First-principles data

Compound  Symmetry  Case  Method  Remark  Result  experiment
monoclinic SnSi3  #11  keeping the GeSi3 lattice  DFT (r2SCAN)  -  ⟨dNN⟩ 2.332 Å; average distance from the Sn site to its 4 nearest neighbors 2.537 Å  -
yttrium monohydride  -  free-standing 2D crystal  DFT (PBEsol)  -  work function 4.04 eV  -
NaLiFe2P2  P4mm  +1% biaxial strain in the (001) plane, other dimensions held  DFT (PBE)  -  electronic DOS in a window of about ±0.2 eV centered on the Fermi energy 0.430 states/eV per atom  -
La2NiTiO6  P4/mmm  on the lattice of La2NiAlO6  DFT (PBEsol)  -  electronic DOS in a window of about ±0.2 eV centered on the Fermi energy 0.182 states/eV per atom  -
monoclinic RuPtCu2Al8  #5  -  SevenNet-l3i5 (machine-learned potential)  -  G_Hill 20.81 GPa; E_VRH 58.84 GPa  -
orthorhombic CsPbClI2  #47  -  DFT (PBE)  -  min. optical phonon freq. at Γ (imag. as negative) -33.92 1/cm  -
L10 iron palladium  -  ↑↓↑↓ spin stacking of (001) planes  DFT (PBEsol)  -  electronic DOS in a window of about ±0.4 eV centered on the Fermi energy 1.026 states/eV per atom; maximum spin magnetic moment on a single atom 2.900 Bohr magnetons; relative energy vs. the run started from ferromagnetic order 74.84 meV per Fe atom  FePd (P4/mmm): ordered moment 3.01 μB (for Fe, extrapolated from room temperature to 0 K, by neutron diffraction)
trigonal SiSn  #156  (0001)-plane biaxial strain: -0.5%  DFT (PBE)  -  out-of-plane strain normal to (0001) 0.191 %  -
NaCsGeBr6  F-43m  -  HSE06@PBE  -  calculated lowest direct bandgap 1.212 eV  -
rhombohedral In2NAs  #160  uniaxial strain ε = -2% along [0001]  DFT (r2SCAN)  -  average lateral strain 0.612 %  -
Sn2Ge2SSe3  -  free-standing 2D crystal  HSEsol  doubtful  ionization energy 4.50 eV  -
AlH3  Pnnm  -3% biaxial strain in the (010) plane  DFT (PBEsol)  -  unit-cell parameter a 5.262 Å; b-axis lattice constant 7.474 Å; lattice parameter c 5.579 Å; crystallographic density Dx 1.363 g/cm3; ⟨dNN⟩ 1.695 Å; shortest center-to-vertex distance in the Al coordination polyhedron 1.663 Å  AlH3 (Pnnm): a = 5.381, b = 7.356, c = 5.775 Å (293 K, diffraction, on the paper's own axes); unstrained AlH3 (R-3c): density 1.48 g/cm³
cubic CdZnGa4O8  #216  -  GFN1-xTB (tight binding)  -  isotropic aggregate VP 4.672 km s⁻¹; S-wave velocity of the polycrystalline material 2.280 km s⁻¹; elastic-constant Debye temperature TD 334.2 K  -
high-temperature hexagonal cesium copper trichloride  -  -  r2SCAN+rVV10  -  net magnetization 0.20 Bohr magnetons per atom  -
Ti2S3Se  -  free-standing 2D crystal, -1% uniaxial strain along the shortest lattice vector  DFT (PBE)  -  strain energy 0.868 meV atom⁻¹; in-plane uniaxial stress (+ tensile, − compressive) -0.758 N/m  -
Sn3PbS2Se2  -  free-standing 2D crystal, ε_biax = +1.5% in plane  DFT (PBE)  doubtful  E_vac − E_CBM 3.09 eV  -
HfSnO4  Cmmm  -  AM05  -  V/N 12.4 Å³ per atom  -
bcc tantalum  -  -  MS2  -  B0 209 GPa  bulk modulus 200 GPa
wurtzite CdS  P63mc  +2.4% biaxial strain in the (11-20) plane, other dimensions held  DFT (PBEsol)  -  calculated bandgap 0.92 eV  unstrained CdS (P63mc): band gap 2.4 eV (295 K)
PbCd3Se2Te2  Cm  -  PBE+D3(BJ)  -  hole effective mass (harmonic mean over directions) 0.497 m₀  -
cubic aluminum nitride  #225  -  GW (G₀W₀@PBE)  -  calculated bandgap 6.09 eV  AlN (hexagonal, P63mc): band gap 6.28 eV (0 K)
VMo3C2  Pc  -  DFT (LDA)  doubtful: it includes the strain energy of another functional's geometry  ΔEf -0.27 eV/atom  -
rhombohedral SrAl2HfO6  #155  at 4 gigapascals  rVV10  -  me* 0.67 m₀  -
B2 PtAl  #221  (001)-plane biaxial strain: +0.75%  DFT (LDA)  -  V/N 14.0 Å³ per atom  -
orthorhombic FeTaS4  #65  -  DFT (PBE)  -  ΔEf -0.58 eV/atom  -
tetragonal Au2HgSiTe4  #121  -  DFT (PBEsol)  -  ΔEf -0.03 eV/atom  -
cubic BaCaZr2O6  #225  -  PBEsol+U  -  min. optical phonon freq. at Γ (imag. as negative) -194.4 1/cm  -
hexagonal Ta2Nb2ZrMoN6  #174  keeping the Ta2Nb2VMoN6 lattice  DFT (LDA)  -  electronic DOS in a window of about ±0.4 eV centered on the Fermi energy 0.121 states/eV per atom  -
monoclinic Sn3S2Se  #12  uniaxial strain ε = -1% along [001]  rev-vdW-DF2  -  unit-cell parameter a 11.64 Å; b-axis lattice constant 4.161 Å; lattice parameter c 12.37 Å; crystallographic density Dx 5.535 g/cm3; ⟨dNN⟩ 2.654 Å; shortest center-to-vertex distance in the Se coordination polyhedron 2.744 Å  -
Sc4InN5  C2/m  -  DFT (PBEsol)  -  me* 0.40 m₀  -
B2 MgAu  #221  -  SevenNet-0 (machine-learned potential)  -  G_Hill 11.86 GPa; E_VRH 33.94 GPa; elastic stiffness c11 85.57 GPa; elastic stiffness c12 80.63 GPa; elastic stiffness c44 28.75 GPa  -
trigonal lanthanum yttrium oxide  #156  at 2.5 gigapascals  DFT (PBEsol)  -  min. optical phonon freq. at Γ (imag. as negative) 123.5 1/cm; mean electronic dielectric constant ε∞ 4.728  -